Calculated properties

Calculations on NdPd₄As₂ [P4₂/mnm] with r2SCAN yield a volume of 17.5 Å^3/atom.
Calculations on Ra₄Ag₂O₇ [P2₁/c] with r2SCAN+U yield a net magnetic moment μ of 0.00 μB per atom.
Calculations on orthorhombic zinc silicon nitride (100) with r2SCAN+rVV10 yield a VBM depth below vacuum of 5.69 eV.
With r2SCAN, with HSE06's ε∞, we obtain for BaMnTeO₆ [P312] a total (electronic + ionic) dielectric constant of 10.8.
Calculations on BaCu₄As₃ (001) [P4/mmm] with r2SCAN yield a surface formation energy of 0.65 J/m2.
Calculations on Heusler Ru₂VGa with r2SCAN yield a ΔHf of -0.55 eV per atom.
Calculations on Nb2OsH2 [I4/mmm] with HSE06 yield a theoretical electronic band gap of 0.00 eV.
With r2SCAN, we obtain for Ta₂Sn [I4/mmm] a width of the photon-energy range with indefinite permittivity of 0.00 eV, a metric chroma (C*) of 3, a CIELAB L* of 77, an a* value of 0.00, a CIE b* of 3 and a lowest plasma energy ħω_p over all polarisations of 4.22 eV.
With r2SCAN, we obtain for Li₅Mg₂Ag₅ (311) [C2/m] an electron work function of 3.75 eV.
With r2SCAN+rVV10, we obtain for CuZn₂AlTe₄ [I4̄] a G of 26 GPa and a Young's modulus (Y) of 68 GPa.
With r2SCAN, we obtain for epsilon-dititanium nitride [P4₂/mnm] a ΔHf of -1.46 eV per atom. Measurements on it find a formation enthalpy of -397.4 kJ/mol (handbook value quoted as experimental).
Calculations on NaSb₂Te₄ [R3̄m] with r2SCAN+rVV10, with independent particles yield a k_film(193 nm) of 1.23 and an optical constant n of the film at a wavelength of 193 nm of 0.91.
Calculations on TiReSi [P6̄2m] with r2SCAN, from the Fermi surface yield an average plasma frequency of 2.31 eV.
With Boltzmann equation in r2SCAN+rVV10, we obtain for silver indium telluride [I4̄2d] a wave-like tunneling fraction of the lattice thermal conductivity at room temperature from the Boltzmann transport equation with r2SCAN of 6.00 %, a κL,max/κL,min at room temperature (r2SCAN, BTE) of 1.10, a lattice contribution to the thermal conductivity along the least conducting axis at room temperature, calculated by solving the BTE with the r²SCAN functional of 1.51 W/m·K, a mean relative spectral width of the phonon modes at room temperature from Boltzmann transport theory at the r²SCAN level of 5.00 % and an orientation-averaged phonon thermal conductivity at room temperature from r²SCAN Boltzmann transport calculations of 1.57 W/m·K. In experiments on AgInTe2 (I-42d), the thermal conductivity is 1.55 W/(m K) (chalcopyrite).
With anisotropic Eliashberg theory in r2SCAN, we obtain for Ni₂CuSi₄ [R3̄m] an anisotropic Eliashberg Tc (r2SCAN, with any spin-orbit correction) of 0.1 K.
Calculations on LiSc₃S₄ [C2/m] with r2SCAN yield a theoretical electronic band gap of 0.00 eV.